First-principles data

With RPBE, we obtain for CsLu7Se11 (space group #64) an a-axis length of 16.338 angstrom, a unit cell dimension b of 14.147 angstrom and a lattice parameter c of 19.942 angstrom. When it is measured, a = 15.849, b = 13.858, c = 19.509 Å (293 K, diffraction, on the paper's own axes).